Simulation summary

When the (001) face of Er2Ni2Al in Immm is calculated with r2SCAN meta-GGA, the adsorption energy of the undissociated N2 molecule with the r²SCAN meta-GGA is -0.77 eV. When BeInAlTe4 in I-4 (against: ZnTe) is calculated with G₀W₀@r²SCAN, the one-shot GW band gap is 2.12 eV. When Sc3UN4 in I4/mmm is calculated with r2SCAN meta-GGA, the elongation of the equilibrium morphology is 1.07, the Wulff shape flatness is 1, the Wulff-averaged surface energy is 1.26 J/m2 and the E_f of a 5 nm nanoparticle is -1.823 eV/atom. We ran the study of adsorption in HSE06 (starting from r²SCAN's structures) on the (11-20) face of LuInO3 in P6_3cm and found that its HSE06 adsorption energy of F is 0.91 eV. When the (001) surface of LaIr2GaSi in P4/nmm is calculated with the study of adsorption in the RPA (on RPBE's orbitals and structures), the RPA energy of atop CO relative to its most stable non-atop site is 0.14 eV. We ran revTPSS on Mn3Al4 in Immm and found that its net magnetic moment μ is 0.0 μ_B/atom. We ran r2SCAN meta-GGA on the (110) face of HfAu2 in Immm and found that its WF is 4.5 eV. When C3H4O2N2 in C2/c is calculated with r²SCAN+rVV10, the net magnetic moment μ is 0.0 μ_B/atom. We ran r2SCAN meta-GGA on Ba12PtAu6 in Im-3 and found that its volumetric mass density is 6.66 g/cm3, its energy relative to the most stable decomposition products is 123 meV atom⁻¹, its cohesive energy is 3.18 eV/atom and its total density of states (TDOS) at EF is 1.00 per eV per atom. When the (11-20) face of K2HfO3 in P6_3/mcm is calculated with r2SCAN meta-GGA, the surface energy per unit area is 0.6 J/m2. We ran r2SCAN meta-GGA on KZr12Te16 in P-1 and found that its enthalpy of formation is -1.1 eV/atom. When Ba2TeBr2 in Pnma is calculated with r2SCAN meta-GGA, the volumetric mass density is 4.71 g/cm3, the energy relative to the most stable decomposition products is 73 meV atom⁻¹ and the cohesive energy is 4.10 eV/atom. We ran r2SCAN meta-GGA on the (001) face of KCuHfS3 in Cmcm and found that its surface energy per unit area is 0.5 J/m2. When wurtzite-derived Zn2SbN3 in Cmc2_1 is calculated with r2SCAN meta-GGA, the bulk modulus B0 is 148 GPa. We ran r²SCAN+rVV10 on Heusler Co2ZnGe and found that its volumetric mass density is 9.32 g/cm3, its energy relative to the most stable decomposition products is 39 meV atom⁻¹, its cohesive energy is 3.99 eV/atom and its total density of states (TDOS) at EF is 0.33 per eV per atom. When a substitutional vanadium impurity at the germanium site in Ag2ZnGeTe4 in I-4 is calculated with the study of a defect (r²SCAN+rVV10, along one configuration coordinate), the defect emission linewidth (FWHM) at room temperature is 0.17 eV. We ran an optimally tuned hybrid with spin-orbit coupling on K4CdAs2 in R-3m and found that its theoretical energy gap is 1.7 eV. When Hf3In5 in Cmmm is calculated with r2SCAN meta-GGA, the elongation of the equilibrium morphology is 1.06, the Wulff shape flatness is 1.01, the Wulff-averaged surface energy is 1.04 J/m2, the E_f of a 5 nm nanoparticle is -0.017 eV/atom and the sphericity (Wulff construction) is 0.91. When Sc2Ti3Si4 in P2_1/c is calculated with r2SCAN meta-GGA, the volumetric mass density is 3.88 g/cm3, the energy relative to the most stable decomposition products is -32 meV atom⁻¹, the cohesive energy is 5.40 eV/atom and the total density of states (TDOS) at EF is 0.70 per eV per atom. We ran r2SCAN meta-GGA on the (310) face of Y3Ni6Ga2 in Im-3m (spin-unpolarized) and found that its surface energy per unit area is 1.6 J/m2. When Zr8O3N2 in R-3m is calculated with r2SCAN meta-GGA, the shear modulus μ is 56 GPa and the Young's modulus is 152 GPa. When the (001) face of Mg4VO5 in I4/m is calculated with r²SCAN+U, the H2O adsorption energy at a metal or metalloid cation site is -0.68 eV, the CO adsorption energy at a metal or metalloid cation site is -1.26 eV and the cation-site adsorption energy of CO relative to that of H2O is -0.58 eV. We ran HSE06 hybrid DFT on Be2GeSiN4 in Pc and found that its atomic volume is 9 Å^3/atom. We ran DFT (PBEsol) on Hg3Se2S in Imm2 and found that its shear modulus μ is 15 GPa and its Young's modulus is 40 GPa. When ilmenite-type TlSbO3 is calculated with DD-r²SCANH with spin-orbit coupling, the theoretical energy gap is 4.0 eV. We ran r²SCAN+rVV10 on ThAg2 in P6/mmm and found that its volumetric mass density is 11.02 g/cm3, its energy relative to the most stable decomposition products is -35 meV atom⁻¹, its cohesive energy is 4.38 eV/atom and its total density of states (TDOS) at EF is 0.45 per eV per atom. We ran r²SCAN+U+rVV10 on TiV2O4 in P-1 and found that its volumetric mass density is 4.80 g/cm3 and its energy relative to the most stable decomposition products is 52 meV atom⁻¹. When L12 Pt3Zn is calculated with r2SCAN meta-GGA, the volumetric mass density is 18.28 g/cm3, the energy relative to the most stable decomposition products is -5 meV atom⁻¹, the cohesive energy is 4.97 eV/atom and the total density of states (TDOS) at EF is 0.91 per eV per atom. We ran G₀W₀@r²SCAN, before the exciton on Ruddlesden-Popper Sr2TiO4 and found that its theoretical fundamental gap from G0W0 without electron–hole interaction is 4.01 eV. We ran r2SCAN meta-GGA on Mg3Ti9O20 in Cm and found that its atomic volume is 11 Å^3/atom. We ran r2SCAN meta-GGA on the (0001) face of PbMgO3 in R3c (remark: may be polar) and found that its surface energy per unit area is 1.5 J/m2. When TaON (C2/m) is measured, the smallest direct gap is 2.59 eV (powder, optical) and the optical gap is 2.15 eV (roughly, at an unstated temperature). When TaON in C2/m is calculated with HSE06 hybrid DFT, the theoretical direct gap Eg^dir is 3.66 eV and the theoretical Eg^SOC is 3.40 eV.